Within DFT-r2SCAN, hexacelsian (barium aluminosilicate) [#147] is found to have a mean atomic volume of 15 Å^3/atom. Measurements on BaAl2Si2O8 (P21/c) find a volume of 14.35 Å³/atom (diffraction).

CaIn₂O₄ (calcium indate) [#63] was studied in DFT-r2SCAN, where its mean atomic volume equals 13 Å^3/atom.

Tm(OH)₂Cl [#11] was studied in r²SCAN+rVV10, where its mean atomic volume equals 11 Å^3/atom. Measurements on Tm(OH)2Cl (P21/m) find a volume of 11.73 Å³/atom (140 K, diffraction).

brucite magnesium hydroxide [#164] was studied in r²SCAN+rVV10, where its mean atomic volume equals 8 Å^3/atom. As measured, it has a volume of 8.20 Å³/atom (diffraction).